DFT results

With r²SCAN, we obtain for beta-BaHfO$_{8}$P$_{2}$ a volume of 14.9 Å³/atom. When unstrained Al4CoU (P-62m) is measured, the volume is 16.61 Å³/atom (293 K, diffraction). With MACE-MPA-0 (machine-learned potential), we obtain for Al$_{4}$CoU [P$\bar{6}$2m, No. 189] (+2% uniaxial strain along [0001]) a volume of 16.6 Å³/atom. Calculations on MnMoSe3Te [Pm] with rev-vdW-DF2 yield a volume of 21.2 Å³/atom. Calculations on CS$_{2}$ (carbon disulfide) [Pnma, No. 62] with rVV10 yield a volume of 25.0 Å³/atom. In experiments on Ca2CrN3 (P-1), the volume is 13.78 Å³/atom (173 K, diffraction). With HSE, we obtain for Ca$_{2}$CrN$_{3}$ [P$\bar{1}$, No. 2] a volume of 13.5 Å³/atom. With GAM, we obtain for Mo$_{4}$Ta$_{5}$W [P4/mmm, No. 123] a volume of 16.9 Å³/atom. Calculations on CCdNi$_{2}$Ru [P4/mmm, No. 123] (+4.5% uniaxial strain along [100]) with GGA-PBEsol yield a volume of 12.1 Å³/atom. Experimentally, ICl3 (P-1) at ambient pressure has a volume of 30.47 Å³/atom (diffraction). Calculations on ICl$_{3}$ (iodine trichloride) [P$\bar{1}$, No. 2] (at 0.5 GPa) with r2SCAN+D3(BJ) yield a volume of 28.7 Å³/atom. With r²SCAN, we obtain for Ca3PdGa3Ge2 [P-62m] (+1% biaxial strain in the (0001) plane) a volume of 20.6 Å³/atom. With N12, we obtain for Y₂MnCo₃ [R3̄m] a volume of 14.9 Å³/atom. Calculations on La3Mg4Sc [P4/mmm] with GGA-PBEsol yield a volume of 27.9 Å³/atom. Calculations on Nb3CrAl2C2 [P3m1] with SevenNet-0 (machine-learned potential) yield a volume of 13.9 Å³/atom. Calculations on Pd$_{3}$Ru [Pm$\bar{3}$m, No. 221] with r²SCAN yield a volume of 14.6 Å³/atom. Calculations on Cr$_{2}$NbW [Fm$\bar{3}$m, No. 225] with MACE-MPA-0 (machine-learned potential) yield a volume of 14.4 Å³/atom. Calculations on Cd$_{4}$S$_{2}$SeTe [P3m1, No. 156] (-2% uniaxial strain along [0001]) with AM05 yield a volume of 28.0 Å³/atom. Calculations on IrLa$_{3}$Ni$_{2}$Pb$_{3}$ [P$\bar{6}$2m, No. 189] (-1.5% biaxial strain in the (0001) plane) with PET-MAD-S 1.6 (machine-learned potential) yield a volume of 23.5 Å³/atom. In experiments on unstrained TiS2 (C2/m), the volume is 39.12 Å³/atom (diffraction). Calculations on cubic TiS2 [Fd-3m] (-2% biaxial strain in the (110) plane) with PET-OMAD-S+D3(BJ) (machine-learned potential) yield a volume of 16.9 Å³/atom. Calculations on Pb$_{2}$SnO$_{4}$ (lead-tin yellow type I) [I4/mmm, No. 139] (at 3 GPa) with HSE yield a volume of 14.8 Å³/atom. With MACE-MPA-0 (machine-learned potential), we obtain for MnZn4Cd2 [I4/mmm] (remark: not the ground state) a volume of 17.9 Å³/atom. As measured, FeB2 (P6/mmm) has a volume of 8.12 Å³/atom (diffraction). Calculations on FeB2 [P6/mmm] with WC yield a volume of 7.2 Å³/atom. With GGA-PBEsol, we obtain for SSe$_{5}$Sn$_{4}$ [C2/m, No. 12] a volume of 26.6 Å³/atom. Calculations on Ag$_{2}$Al$_{3}$Co [P4/mmm, No. 123] with WC yield a volume of 14.4 Å³/atom. Calculations on BeGe$_{2}$N$_{4}$Zn [I$\bar{4}$, No. 82] with GGA-PBEsol (remark: doubtful: it relaxed to a cell whose proportions differ from the given one's by over 8%) yield a volume of 10.3 Å³/atom. Calculations on BrCdCl$_{2}$Rb [P4/mmm, No. 123] with BLYP yield a volume of 33.2 Å³/atom.